Computed values

According to MS2, the LiAgCl2(110) surface (space group P4/mmm) (5.3-Å-thick slab) has a calculated VBM–CBM gap of 2.05 eV.
According to DFT (LDA), NiMg (space group Pm-3m) has a calculated VBM–CBM gap of 0.00 eV.
At the HSE06@PBE level, zinc germanium nitride (ZnGeN2) (space group P21/c) shows a calculated VBM–CBM gap of 2.93 eV. Experiment gives ZnGeN2 (Pna21) a band gap of 3.2 eV (powder, diffuse reflectance at room temperature).
At the DFT (PBEsol) level, the (010) surface of HfSnO4 (space group Cmmm) (13.8 Å film) shows a calculated VBM–CBM gap of 1.51 eV.
At the DFT (PBE) level, the NaLiGaH2(110) surface (space group I4mm) (4.3-Å-thick slab) shows a calculated VBM–CBM gap of 0.00 eV.
According to DFT (LDA), the SnPbSTe(11-20) surface (space group R3m) (11.0-Å-thick slab) has a calculated VBM–CBM gap of 0.48 eV.
According to DFT (PBEsol), a sheet of ZrSnS4 (remark: doubtful: the gap is so narrow that the bands may be crossed or inverted) has a calculated VBM–CBM gap of 0.14 eV.
According to r2SCAN+D3(BJ), NbZrS2Te2 (space group P2/m) has a calculated VBM–CBM gap of 0.00 eV.